Calculated properties

LaLuO<sub>3</sub> (P3m1) by PBEsol -> volume 14 Å³ per atom
PbZn<sub>2</sub>O<sub>3</sub> (Immm) by PBEsol -> volume 12 Å³ per atom
TiAl<sub>2</sub> (Cmmm), at a pressure of 3 GPa by HSE06 -> volume 15 Å³ per atom [expt.: TiAl2 (Cmmm) at ambient pressure: volume 16.09 Å³/atom (diffraction)]
Hg<sub>2</sub>CdSTe<sub>2</sub> (I-4m2) by LDA -> volume 30 Å³ per atom
LaGa3 (I4/mmm) by r2SCAN -> volume 22 Å³ per atom
Cs<sub>2</sub>Rb<sub>2</sub>TeSe (P2<sub>1</sub>/m) by r2SCAN -> volume 51 Å³ per atom
InB<sub>2</sub> (P6/mmm) by PET-OMAD-S (machine-learned potential) -> volume 12 Å³ per atom
Sb<sub>4</sub>Te<sub>3</sub> (R-3m), uniaxial strain ε = +1.2% along [0001] by r2SCAN+D3(BJ) -> volume 32 Å³ per atom [expt.: unstrained Sb4Te3 (R-3m): volume 31.50 Å³/atom (293 K, diffraction)]